Computed values

According to HSE12s, AlInTeS2 (space group Cm, monoclinic) has a calculated smallest direct gap of 1.158 eV and a hole effective mass (harmonic mean over directions) of 0.508 m0.
According to HSE06+D3, C7H5P (space group Pc, monoclinic) (under uniaxial strain of +1% in the [010] direction) has a distance from P to its farthest first-shell neighbor of 1.720 Å.
According to LDA+U, CrAsSe (space group Pca21, orthorhombic) (magnetic configuration: parallel) has a largest atomic spin magnetic moment of 3.003 μ_B.
At the BEEF-vdW level, AuAg3Co3Rh (space group P-4m2, tetragonal) shows a density of electronic states g(E) within roughly 0.2 eV on either side of the Fermi level of 1.164 states/eV per atom, a spin polarization near the Fermi level of -70.87 % and a largest atomic spin magnetic moment of 1.844 μ_B.
According to WC, Mn2BaPSb (space group I4mm, tetragonal) (spin-unpolarized) (remark: doubtful: it includes the strain energy of another functional's geometry) has a total energy relative to the ferromagnetically initialized calculation of 214.6 meV per Mn atom.
According to DFT-PBEsol, Rh6NdGe4 (space group P-6m2, hexagonal) has an enthalpy of formation of -0.77 eV atom⁻¹.
At the DFT (LDA) level, MnI3 (space group P63/mcm, hexagonal) (+−+− spin arrangement) shows a largest atomic spin magnetic moment of 3.618 μ_B and a relative total energy (ferromagnetic start = 0) of 9.413 meV per Mn atom.
According to WC, ordered Si0.5Ge0.5 (space group P-6m2, hexagonal) has an elastic constant C33 of 184.6 GPa, an elastic constant C44 of 40.90 GPa, a Poisson's ratio νH in the Hill approximation of 0.225, a Vickers hardness (empirical model) of 8.014 GPa, a polycrystalline longitudinal elastic wave velocity vl of 6.236 km s⁻¹ and a polycrystalline transverse sound velocity of 3.713 km s⁻¹.
According to hybrid DFT (HSE06), MgSn2P2 (space group R-3m) has an enthalpy of formation of -0.22 eV atom⁻¹.
According to hybrid DFT (HSE06), SrYAgSe3 (space group Cmcm) has a calculated electronic band gap of 2.24 eV.
According to DFT (r2SCAN), NiCo2TiSi5 (space group P3m1, trigonal) has an enthalpy of formation of -0.47 eV atom⁻¹.
According to vdW-DF-C09, Mn5Sc (space group P6/mmm, hexagonal) (keeping the ScCo5 lattice) has a density of electronic states g(E) within roughly 0.2 eV on either side of the Fermi level of 1.645 states/eV per atom and a largest atomic spin magnetic moment of 0.001 μ_B.
At the DFT (r2SCAN) level, Sn3Ga2Cd2 (space group P-1, triclinic) shows a V/N of 24.3 Å³/atom.
At the DFT-PBEsol level, Au3CuNi8 (space group P-6m2, hexagonal) shows a density of electronic states g(E) within roughly 0.4 eV on either side of the Fermi level of 1.724 states/eV per atom and a largest atomic spin magnetic moment of 0.436 μ_B.
At the SOGGA11 level, GeSi11 (space group P31m, trigonal) shows a V/N of 20.1 Å³/atom.
According to SevenNet-0 (machine-learned potential), Zn7Pt (space group Fm-3m, cubic) (ε_biax = +0.5% in the (110) plane) has a V/N of 14.4 Å³/atom.
At the GW (G0W0 from PBE) level, NaBaTiBiO6 (space group F-43m) (-1% biaxial strain in the (001) plane) shows a calculated smallest direct gap of 2.617 eV.
According to MACE-MPA-0 (machine-learned potential), MgSr2BaP2O (space group I4mm, tetragonal) has a V/N of 26.0 Å³/atom.
According to PBEsol+D3, AlCuTe2 (space group P42/m, tetragonal) has a hole effective mass (harmonic mean over directions) of 0.729 m0.
According to hybrid DFT (HSE06), Na2SiS3 (space group Cmc21, orthorhombic) (keeping the Ag2SiS3 lattice) has a calculated smallest direct gap of 4.327 eV.
At the hybrid DFT (HSE06) level, AlSr2BaO4F (space group I4/mcm, tetragonal) ((110) in-plane biaxial strain of -2.4%, no out-of-plane cell relaxation) shows an electron effective mass of 1.09 m0.
According to HISS, MoKCsBr6 (space group F-43m, cubic) has a magnetization M of 0.22 μB per atom.
According to LAK, Li3AsO4 (space group P-43n, cubic) has a median of the optical transition energies of 11.41 eV.
When NbB (Cmcm) is measured, the Debye temperature is 566 K (0 K). At the DFT-PBEsol level, NbB (space group Pnma) shows a θD from elastic constants of 768.1 K.
According to hybrid DFT (HSE06), PdAl2 (space group Fm-3m) has an enthalpy of formation of -0.72 eV atom⁻¹.
According to DFT-PBEsol, TiTcNiAl (space group F-43m) has a density of electronic states g(E) within roughly 0.2 eV on either side of the Fermi level of 0.185 states/eV per atom, an average Fermi velocity of 2.763 10⁵ m/s, an isotropic shear modulus μ (Hill approximation) of 99.38 GPa, an E_Hill of 255.2 GPa, an elastic constant C11 of 331.2 GPa and an elastic constant C12 of 129.6 GPa.
At the optB88-vdW level, In2Ga4Te3S3 (space group Cm) shows a V/N of 28.5 Å³/atom.
In the lab, LaPd3B (Pm-3m) shows a = 4.229 Å (diffraction). At the DFT-PBEsol level, LaPd3B (space group Pm-3m) shows a cell parameter a of 4.348 Å, a ρ of 9.474 g/cm^3 and a mean distance to the closest neighbouring atom of 2.354 Å.
At the DFT (r2SCAN) level, Ga5CrY (space group P4/mmm, tetragonal) (spin-unpolarized) shows a V/N of 17.7 Å³/atom.
According to hybrid DFT (HSE06), WTe2 (space group P-6m2, hexagonal) has a calculated smallest direct gap of 1.448 eV.
At the DFT (LDA) level, C14H6Br2O2 (space group P-1, triclinic) (at 6 GPa) shows a calculated smallest direct gap of 0.900 eV.
According to r²SCAN+D3(BJ), Ir6VTi (space group P-6m2, hexagonal) (at 20 GPa) has a V/N of 13.2 Å³/atom.